beta-Sn (space group No. 141), at 3 GPa / DFT-r2SCAN / density of states within about 0.2 eV of the Fermi level: 0.421 states/eV per atom / mean Fermi velocity: 13.70 10⁵ m/s
rutile MgF<sub>2</sub> (space group No. 136), -1% [001] uniaxial strain / LAK / volume: 10.7 Å³/atom [observed: unstrained MgF2 (P42/mnm): volume = 10.73 Å³/atom (diffraction)]
fcc Ir (space group Fm-3m), at 4 GPa / GFN1-xTB (tight binding) / volume: 15.0 Å³/atom [observed: Ir (Fm-3m) at ambient pressure: volume = 14.15 Å³/atom (diffraction)]
fluorite-type TiH<sub>2</sub> / SCAN / volume: 7.1 Å³/atom [observed: volume = 7.42 Å³/atom (diffraction)]
ordered Na<sub>0.5</sub>Li<sub>1.5</sub>O (space group No. 224) / DFT-PBE (remark: doubtful: the cell and its end members may not have kept one structure) / energy of mixing from Li2O and Na2O in the Fm-3m structure: 134.1 meV/atom
LaB<sub>6</sub> (space group No. 221), +3% strain along [001], no Poisson relaxation / SevenNet-0 (machine-learned potential) / energy relative to the unstrained cell: 8.783 meV/atom / uniaxial stress, positive in tension: 8.996 GPa
ordered CaSe<sub>0.75</sub>S<sub>0.25</sub> (space group No. 221) / DFT-PBEsol / longitudinal speed of sound in a polycrystal: 5.320 km/s / transverse speed of sound in a polycrystal: 3.164 km/s / elastic Debye temperature: 358.4 K
c-BN, -1.5% (001) biaxial strain / DFT-PBEsol / calculated smallest direct gap: 8.786 eV [observed: BN (hexagonal (layered), P63/mmc): smallest direct gap = 6.42 eV (film, 300 K, photocurrent excitation spectroscopy)]
hcp Na / DFT-PBE / density of states within about 0.2 eV of the Fermi level: 0.462 states/eV per atom / mean Fermi velocity: 10.64 10⁵ m/s / Drude plasma energy (mean over directions): 6.052 eV / Drude plasma energy (in the basal plane): 6.047 eV / Drude plasma energy (along c): 6.060 eV / resistivity times mean free path, ρλ (mean over directions): 13.91 10⁻¹⁶ Ω m² [observed: Na (Im-3m): plasma energy = 5.7 eV (by fitting optical data), plasma energy = 5.91 eV (from optical plasma edge, core polarisation neglected); Na (bcc, Im-3m): plasma energy = 5.71 eV (optical)]
ordered Mg<sub>0.5</sub>Hg<sub>0.5</sub>S (space group No. 115), -3% [001] uniaxial strain / DFT-PBEsol / bulk modulus: 58 GPa
TiSiC<sub>2</sub> (space group No. 156) / PET-MAD-S 1.6 (machine-learned potential) / lowest optical phonon at the zone centre (negative if imaginary): 236.3 cm⁻¹
SrSi<sub>2</sub> (space group No. 191) / r²SCAN+D3(BJ)-ATM / formation energy: -0.38 eV/atom [observed: SrSi2 (I41/amd): formation enthalpy = -120.9 kJ/mol (298 K, Knudsen effusion mass spectrometry and weight loss)]
Sc2AlN3 (space group I4/mmm), +4.5% uniaxial strain along [001] / PET-OMAD-S (machine-learned potential) / energy relative to the unstrained cell: 18.00 meV/atom / uniaxial stress, positive in tension: 11.58 GPa
GaAlBP<sub>3</sub> (space group No. 156) / DFT-PBE / formation energy: -0.24 eV/atom
TiSb<sub>2</sub> (space group No. 140) / vdW-DF2 / volume: 25.0 Å³/atom [observed: volume = 21.42 Å³/atom (293 K, diffraction)]
YMg2B6 (space group R-3m) / PET-OMAD-S (machine-learned potential) / formation energy: -0.27 eV/atom